DFT results

| Crystal | Symmetry | System | Method | Remark | Result | measured |
|---|---|---|---|---|---|---|
| LaSc3 | Cmmm | - | hybrid DFT (HSE06) | - | frequency of the lowest Γ-point optical mode (negative values denote imaginary frequencies) 66.92 cm^-1 | - |
| MgMoN2 | P63/mmc | +1% uniaxial strain along [0001] | AM05 | - | frequency of the lowest Γ-point optical mode (negative values denote imaginary frequencies) 119.2 cm^-1; relative permittivity ε_r (electronic contribution, averaged over directions) 11.28; polarization-averaged long-wavelength refractive index 3.359 | - |
| CsF6Rb2Sb | R3 | - | DFT (r2SCAN) | - | frequency of the lowest Γ-point optical mode (negative values denote imaginary frequencies) 60.47 cm^-1 | - |
| Ga4N2PAs | Pmm2 | - | DFT (r2SCAN) | - | frequency of the lowest Γ-point optical mode (negative values denote imaginary frequencies) 90.29 cm^-1 | - |
| CdHgMg2S3Se | Pm | - | MACE-MPA-0 (machine-learned potential) | - | frequency of the lowest Γ-point optical mode (negative values denote imaginary frequencies) 31.14 cm^-1 | - |
| CsLaIn2I6 | R3 | +0.8% biaxial strain in the (0001) plane | DFT (r2SCAN) | - | frequency of the lowest Γ-point optical mode (negative values denote imaginary frequencies) 20.15 cm^-1; relative permittivity ε_r (electronic contribution, averaged over directions) 4.009; polarization-averaged long-wavelength refractive index 2.002 | - |
| FeMn3Ti2 | R-3m | - | SevenNet-0 (machine-learned potential) | - | frequency of the lowest Γ-point optical mode (negative values denote imaginary frequencies) 117.2 cm^-1 | - |
| AgCuGeS3SeSr | P1 | - | hybrid DFT (HSE06) | doubtful: this method may have relaxed the cell to another structure than the given one | frequency of the lowest Γ-point optical mode (negative values denote imaginary frequencies) 28.95 cm^-1 | - |
| mercury selenide | P3221 | -1.5% uniaxial strain along [1-100] | DFT (r2SCAN) | - | frequency of the lowest Γ-point optical mode (negative values denote imaginary frequencies) 29.62 cm^-1 | - |
| Rb2NbMnF6 | Fm-3m | - | hybrid DFT (HSE06) | - | frequency of the lowest Γ-point optical mode (negative values denote imaginary frequencies) 49.31 cm^-1 | - |
| InNY3 | Pm-3m | +1.5% biaxial strain in the (001) plane | DFT-PBEsol | - | frequency of the lowest Γ-point optical mode (negative values denote imaginary frequencies) 107.6 cm^-1; basal-plane resistivity due to electron-phonon scattering at 300 K 24.25 uOhm cm; c-axis electron-phonon resistivity at 300 K 24.57 uOhm cm; dimensionless electron–phonon coupling λ_el-ph 0.203; electronic mean free path ℓ at 300 K 10.13 nm | - |
| Zn2Hg2SeTe3 | P3m1 | - | Stillinger-Weber (force field) | - | frequency of the lowest Γ-point optical mode (negative values denote imaginary frequencies) 31.49 cm^-1 | - |
| magnesium niobate | C2/m | on the lattice of MgV2O6 | DFT-PBEsol | - | frequency of the lowest Γ-point optical mode (negative values denote imaginary frequencies) 107.5 cm^-1 | - |
| Mg2Cd3SSe4 | R3m | +1.5% biaxial strain in the (0001) plane | DFT-PBEsol | - | frequency of the lowest Γ-point optical mode (negative values denote imaginary frequencies) 25.66 cm^-1 | - |
| B2Se6SnTi | R-3 | - | DFT (r2SCAN) | - | frequency of the lowest Γ-point optical mode (negative values denote imaginary frequencies) 32.90 cm^-1 | - |
| CaZrSb | P4/nmm | - | hybrid DFT (HSE06) | - | frequency of the lowest Γ-point optical mode (negative values denote imaginary frequencies) 93.61 cm^-1 | - |
| CdPb2SnTe4 | R3m | +2% uniaxial strain along [0001], other dimensions held | DFT-PBEsol | - | frequency of the lowest Γ-point optical mode (negative values denote imaginary frequencies) 36.41 cm^-1 | - |
| Ag2Ba2La2S5Se | Cm | - | SevenNet-0 (machine-learned potential) | - | frequency of the lowest Γ-point optical mode (negative values denote imaginary frequencies) 19.54 cm^-1 | - |
| CaO6Sc2Ti | R3 | - | DFT-PBEsol | - | frequency of the lowest Γ-point optical mode (negative values denote imaginary frequencies) 162.4 cm^-1; relative permittivity ε_r (electronic contribution, averaged over directions) 4.915; polarization-averaged long-wavelength refractive index 2.217; birefringence n_∥ − n_⊥ relative to the optic axis -0.083 | - |
| Al4Bi3Ga2P3 | P-4m2 | - | DFT (r2SCAN) | - | frequency of the lowest Γ-point optical mode (negative values denote imaginary frequencies) 36.70 cm^-1; orientation-averaged phonon thermal conductivity at 300 K 15.31 W/m-K; lattice contribution to the thermal conductivity normal to the c axis at 300 K 18.19 W/m-K; c-axis component of the lattice thermal conductivity tensor at 300 K 9.557 W/m-K; mean κ_lat of the monoisotopic crystal at T = 300 K 15.38 W/m-K | - |
| ScPd5S | P4/mmm | - | SevenNet-l3i5 (machine-learned potential) | - | frequency of the lowest Γ-point optical mode (negative values denote imaginary frequencies) 80.20 cm^-1 | - |
| In4SSe3 | R3m | +2% biaxial strain in the (0001) plane, other dimensions held | r2SCAN+D3(BJ) | - | frequency of the lowest Γ-point optical mode (negative values denote imaginary frequencies) 16.87 cm^-1 | - |
| In2PBi | R3m | - | DFT-PBEsol | - | frequency of the lowest Γ-point optical mode (negative values denote imaginary frequencies) 18.48 cm^-1 | - |
| Lu2PdAg | P4/mmm | - | MACE-MPA-0 (machine-learned potential) | - | frequency of the lowest Γ-point optical mode (negative values denote imaginary frequencies) 56.02 cm^-1 | - |
| LuRbS2 | P63/mmc | on the lattice of RbScS2 | DFT-PBEsol | - | frequency of the lowest Γ-point optical mode (negative values denote imaginary frequencies) 43.36 cm^-1; relative permittivity ε_r (electronic contribution, averaged over directions) 5.483; polarization-averaged long-wavelength refractive index 2.342; birefringence n_∥ − n_⊥ relative to the optic axis -0.241 | - |
| Hf2ZrAgN | P4/mmm | - | DFT-PBEsol | - | frequency of the lowest Γ-point optical mode (negative values denote imaginary frequencies) 103.8 cm^-1 | - |
| ε-indium monoselenide | - | - | rev-vdW-DF2 | - | frequency of the lowest Γ-point optical mode (negative values denote imaginary frequencies) 13.67 cm^-1; orientation-averaged phonon thermal conductivity at 300 K 5.843 W/m-K; lattice contribution to the thermal conductivity normal to the c axis at 300 K 8.269 W/m-K; c-axis component of the lattice thermal conductivity tensor at 300 K 0.991 W/m-K; mean κ_lat of the monoisotopic crystal at T = 300 K 5.943 W/m-K | InSe (γ, R3m): thermal conductivity = 10.42 W/(m K) (in the basal plane), thermal conductivity = 0.76 W/(m K) (along c) |
| TiIrRhIn | I-4m2 | -1% biaxial strain in the (001) plane | hybrid DFT (HSE06) | - | frequency of the lowest Γ-point optical mode (negative values denote imaginary frequencies) 142.9 cm^-1 | - |
| CaAl2Si2-type As2BaCd2 | P-3m1 | at 2 GPa | DFT (r2SCAN) | - | frequency of the lowest Γ-point optical mode (negative values denote imaginary frequencies) 59.31 cm^-1; orientation-averaged phonon thermal conductivity at 300 K 4.524 W/m-K; lattice contribution to the thermal conductivity normal to the c axis at 300 K 4.931 W/m-K; mean κ_lat of the monoisotopic crystal at T = 300 K 4.577 W/m-K | As2BaCd2 (P-3m1) at ambient pressure: thermal conductivity = 2.8 W/(m K) (polycrystal, 300 K, less the electrons' part), thermal conductivity = 2.83 W/(m K) (polycrystal, 295 K, laser flash) |
| tin monosulfide | I41md | - | CHGNet 0.3.0 (machine-learned potential) | - | frequency of the lowest Γ-point optical mode (negative values denote imaginary frequencies) 19.18 cm^-1 | - |
| Cu2Sb | Fm-3m | - | DFT-PBEsol | - | frequency of the lowest Γ-point optical mode (negative values denote imaginary frequencies) 120.4 cm^-1 | - |
| carbon disulfide | Pa-3 | - | rev-vdW-DF2 | doubtful: the result may have an error that comes from the set-up or the analysis | frequency of the lowest Γ-point optical mode (negative values denote imaginary frequencies) -101.0 cm^-1 | - |